Calculated properties

At the r2SCAN level, Pb substituting for Bi in Pt5GaBi (P4/mmm) (1 in 4) shows a lattice constant a of 3.963 Å, a lattice constant c of 7.761 Å, a mean distance from the doped site to its 8 nearest neighbours of 2.806 Å and a change in volume per atom of -0.233 %.

At the r2SCAN level, a Ge-on-As substitution (Ge_As) (6-fold site) in BaAs₂O₆ (C2/c, no. 15) (1 in 8) shows a lattice constant a of 7.364 Å, a lattice constant b of 17.88 Å, a lattice constant c of 5.022 Å, a mean distance from the doped site to its 6 nearest neighbours of 1.911 Å and a change in volume per atom of -0.271 %.

At the HSE06 level, CdZn₃S₄ (Cm, no. 8) shows a lattice constant a of 14.50 Å, a lattice constant b of 3.906 Å, a lattice constant c of 6.793 Å, a density of 4.259 g/cm³, a mean distance to the nearest neighbour of 2.372 Å and a β of the conventional cell of 117.7 °.

At the r2SCAN level, a P-on-As substitution (P_As) in BaNbNiAs₂ (I4̄m2, no. 119) (1 in 10) shows a lattice constant a of 4.022 Å, a lattice constant c of 13.66 Å, a mean distance from the doped site to its 4 nearest neighbours of 2.384 Å and a change in volume per atom of -0.663 %.

According to r2SCAN, Cd substituting for Li in LiAlPb2O6 (R3) (1 in 4) has a lattice constant a of 5.360 Å, a lattice constant c of 14.37 Å, a mean distance from the doped site to its 3 nearest neighbours of 2.188 Å and a change in volume per atom of 4.050 %.

At the r2SCAN level, Pt₂Ni₂Cu₂Al₉ (P3̄m1, no. 164) shows a lattice constant a of 4.138 Å and a lattice constant c of 14.96 Å.

According to r2SCAN, a Ge-on-Rh substitution (Ge_Rh) in B2 RhAl (Pm3̄m, no. 221) (1 in 32) has a lattice constant a of 2.984 Å, a mean distance from the doped site to its 8 nearest neighbours of 2.631 Å and a change in volume per atom of 0.700 %.

At the r2SCAN level, Pt3Al (I4/mcm) shows a lattice constant a of 5.479 Å, a lattice constant c of 7.874 Å, a density of 17.21 g/cm³, a mean distance to the nearest neighbour of 2.601 Å and a mean distance from Al to its 12 nearest neighbours of 2.760 Å. As measured, Pt3Al (phase not stated) has a density of 17.453 g/cm³ (X-ray).

According to HSE06, Sr₃SiCl₂ (Immm, no. 71) has a lattice constant a of 4.576 Å, a lattice constant b of 6.158 Å, a lattice constant c of 13.54 Å, a density of 3.150 g/cm³, a mean distance to the nearest neighbour of 3.070 Å and a shortest distance between two atoms of 3.048 Å.

According to r2SCAN, an As-on-Se substitution (As_Se) in Cd₂HgS₂Se (Imm2, no. 44) (1 in 5) has a lattice constant a of 4.169 Å, a lattice constant b of 4.237 Å, a lattice constant c of 18.11 Å, a mean distance from the doped site to its 4 nearest neighbours of 2.586 Å and a change in volume per atom of -0.211 %.

At the r2SCAN level, a Si-on-As substitution (Si_As) in Ba₂As (Pnma, no. 62) (1 in 8) shows a lattice constant a of 8.221 Å, a lattice constant b of 5.060 Å, a lattice constant c of 10.74 Å, a mean distance from the doped site to its 9 nearest neighbours of 3.531 Å and a change in volume per atom of 0.687 %.

According to r2SCAN+rVV10, Ir substituting for Sn (6-fold site) in Sn3O4 (P21/c) (1 in 12) has a lattice constant a of 8.148 Å, a lattice constant b of 4.801 Å, a lattice constant c of 5.705 Å, a mean distance from the doped site to its 6 nearest neighbours of 2.008 Å and a change in volume per atom of -1.640 %.

According to r2SCAN, BaMgS₂O₈ (R3̄, no. 148) has a lattice constant a of 4.904 Å and a lattice constant c of 21.95 Å.

At the r2SCAN level, a Bi-on-Ti substitution (Bi_Ti) in Ti₆N₂O (P3̄1m, no. 162) (16.7% Bi) shows a lattice constant a of 5.171 Å, a lattice constant c of 5.572 Å, a mean distance from the doped site to its 3 nearest neighbours of 2.792 Å and a change in volume per atom of 17.02 %.

According to r2SCAN, CrAg₃Se₄ (P4̄3m, no. 215) has a lattice constant a of 6.210 Å.

According to r2SCAN, a Sn-on-Ta substitution (Sn_Ta) in K₃TaSeTe₃ (R3m, no. 160) (1 in 4) has a lattice constant a of 12.12 Å, a lattice constant c of 7.128 Å, a mean distance from the doped site to its 4 nearest neighbours of 2.727 Å and a change in volume per atom of -0.738 %.

At the PBEsol level, a Eu-on-Ba substitution (Eu_Ba) in BaAuZn₂Ga (I4mm, no. 107) (1 in 5) shows a lattice constant a of 4.507 Å, a lattice constant c of 10.38 Å, a mean distance from the doped site to its 18 nearest neighbours of 3.471 Å and a change in volume per atom of -1.965 %.

According to r2SCAN, VWO₅ (P1, no. 1) has a lattice constant a of 3.798 Å, a lattice constant b of 3.933 Å, a lattice constant c of 6.334 Å, a density of 5.791 g/cm³, a mean distance to the nearest neighbour of 1.783 Å and a mean distance from V to its nearest neighbour of 1.620 Å.

According to r2SCAN, a Hg-on-Al substitution (Hg_Al) in GaAlSb₂ (I4̄2d, no. 122) (1 in 10) has a lattice constant a of 6.172 Å, a lattice constant c of 12.32 Å, a mean distance from the doped site to its 4 nearest neighbours of 2.767 Å and a change in volume per atom of 0.620 %.

At the r2SCAN level, SrRh₅P₂ (Immm, no. 71) shows a lattice constant a of 3.901 Å, a lattice constant b of 6.731 Å, a lattice constant c of 9.618 Å, a density of 8.732 g/cm³, a mean distance to the nearest neighbour of 2.390 Å and a mean distance from Rh to its nearest neighbour of 2.284 Å.

At the r2SCAN level, an Ag-on-In substitution (Ag_In) (8-fold site) in In₁₀Sn₄Bi (I4/m, no. 87) (1 in 20) shows a lattice constant a of 11.41 Å, a lattice constant c of 7.120 Å, a mean distance from the doped site to its 8 nearest neighbours of 3.238 Å and a change in volume per atom of -0.018 %.

At the PBEsol level, N-phase NaNbO₃ shows a lattice constant a of 5.489 Å and a lattice constant c of 13.72 Å. In experiments on NaNbO3 (R3c), a = 5.481, c = 13.685 Å (12 K, neutron powder diffraction).

According to r2SCAN, SrMgAgZn (R3m, no. 160) has a lattice constant a of 4.689 Å and a lattice constant c of 16.36 Å.

According to r2SCAN, a Mg-on-Al substitution (Mg_Al) in In₂Ga₃AlSb₆ (Pm, no. 6) (1 in 4) has a lattice constant a of 7.702 Å, a lattice constant b of 4.444 Å, a lattice constant c of 10.90 Å, a mean distance from the doped site to its 4 nearest neighbours of 2.758 Å and a change in volume per atom of 0.514 %.